DFT results

Task: estimate the r2SCAN+D3(BJ) result for a neutral Ti-on-Zr antisite (Ti<sub>Zr</sub>) in ZrTiPd<sub>2</sub>Cu<sub>2</sub>Al<sub>2</sub> [#115] (calculated in a cell of 32 atoms).
Answer: density of states within about 0.4 eV of the Fermi level 0.447 states/eV per atom

Task: estimate the DFT-HSE06 result for the (100) surface of InAl2P2As [I-4m2] (6.0 Å film).
Answer: mean distance to the nearest neighbour 2.408 Å, distance between the film's outermost nuclei 4.481 Å and shortest distance between two atoms 2.354 Å

Q: What does BEEF-vdW give for a (10-10)-oriented TiNbGe surface [#189] (thickness t = 17.8 Å) (remark: doubtful: it includes the strain energy of another functional's geometry)?
A: The surface energy is 2.24 J/m².

Task: estimate the DFT-PBEsol result for Ba<sub>2</sub>Au<sub>5</sub>Sb<sub>2</sub>As [#115] (remark: doubtful: the cell and its end members may not have kept one structure).
Answer: energy of mixing from Ba2Au5As3 and Ba2Au5Sb3 in the P-4m2 structure -33.14 meV/atom

Q: What does DFT-r2SCAN give for a (10-10)-oriented Y<sub>3</sub>CuAl<sub>5</sub> surface [#189] (thickness t = 12.0 Å)?
A: The surface energy is 1.35 J/m².

Task: estimate the DFT-HSE06 result for a (11-20)-oriented Zr<sub>4</sub>CSb<sub>2</sub>As surface [#164] (thickness t = 7.2 Å).
Answer: calculated band gap 0.00 eV

Task: estimate the DFT-PBEsol result for CuAgCdI<sub>4</sub> [#5].
Answer: hole mass (harmonic mean over directions) 0.551 m_e and energy of mixing from Ag2CdI4 and Cu2CdI4 in the I-42m structure -0.867 meV/atom

Q: What does vdW-DF-C09 give for Y2RuF2 [I4/mmm]?
A: The calculated band gap is 0.00 eV.

Q: What does DFT-HSE06 give for a neutral O monovacancy (V<sub>O</sub>) (site 1 of 2) in CaTi<sub>4</sub>O<sub>8</sub> [#166] (calculated in a cell of 26 atoms)?
A: The density of states within about 0.4 eV of the Fermi level is 0.354 states/eV per atom.

Task: estimate the DFT-PBEsol result for a neutral C monovacancy (V<sub>C</sub>) (site 7 of 8) in Hf<sub>5</sub>Ti<sub>3</sub>C<sub>8</sub> [#1] (48-atom cell, chemical potentials of the pure elements).
Answer: defect formation energy 0.80 eV

Q: What does DFT-PBEsol give for HfTiN<sub>2</sub> [#194]?
A: The bulk modulus is 273 GPa.

In the lab, Co2Al5 (P63/mmc) shows a formation enthalpy of -70 kcal/mol, or -0.434 eV/atom (298 K).
Task: estimate the r2SCAN+rVV10 result for Co<sub>2</sub>Al<sub>5</sub> [#194].
Answer: energy of formation -0.41 eV per atom

Q: What does AM05 give for Ca2PdNi3As4 [P-4m2]?
A: The density of states within about 0.4 eV of the Fermi level is 0.560 states/eV per atom.

Task: estimate the DFT-PBEsol result for a (110)-oriented CdSiN<sub>2</sub> surface [#122] (thickness t = 16.9 Å).
Answer: electron affinity 4.17 eV

Task: estimate the DFT-r2SCAN result for a neutral Re monovacancy (V<sub>Re</sub>) in ReSSe [#119] (24-atom cell, chemical potentials of the pure elements).
Answer: defect formation energy 3.21 eV

As measured, CaPtAl (Pnma) has a volume of 19.82 Å³/atom (293 K, diffraction).
Task: estimate the DFT-PBEsol result for CaPtAl [Pnma].
Answer: volume 19.5 Å³ per atom